Simulation summary

r²SCAN gives hexagonal V₄SiC₂ (space group P6₃/mmc, No. 194) a cell volume per atom of 11.1 Å³ per atom.

r²SCAN predicts that cubic InTe₃ (space group Im3̄, No. 204) has a cell volume per atom of 38.5 Å³ per atom.

r2SCAN+U gives triclinic GaCo₈B₁₅O₃₂ (space group P1, No. 1) a cell volume per atom of 8.1 Å³ per atom.

HSE06 gives tetragonal ZnBeSi₂As₄ (space group I4̄2m, No. 121) a cell volume per atom of 20.1 Å³ per atom.

r2SCAN+rVV10 predicts that monoclinic WIn₁₅Se₁₆S₈ (space group Cm, No. 8) has a cell volume per atom of 32.7 Å³ per atom.

r2SCAN+rVV10 predicts that tetragonal Rb₄SiS₄ (space group P4₂/nmc, No. 137) has a cell volume per atom of 30.9 Å³ per atom.

HSE06 predicts that monoclinic Al₂BeSiN₄ (space group Pc, No. 7) has a cell volume per atom of 9.3 Å³ per atom.

r2SCAN+rVV10 predicts that orthorhombic CdSeO₃ (space group Pnma, No. 62) has a cell volume per atom of 13.4 Å³ per atom. Experiment gives it a volume of 13.43 Å³/atom (298 K, diffraction).